Calculated properties

compound; space group; functional; remark; result; lab value
InTlSe2; #140; DFT-LDA; -; volume 24.7 Å^3/atom; volume 27.77 Å³/atom (diffraction)
Sr; #12; r²SCAN; doubtful: differences from other cells or methods may come from unequal k-meshes, smearings or other settings; B0 13 GPa; Sr (Fm-3m): bulk modulus 11.6 GPa (300 K)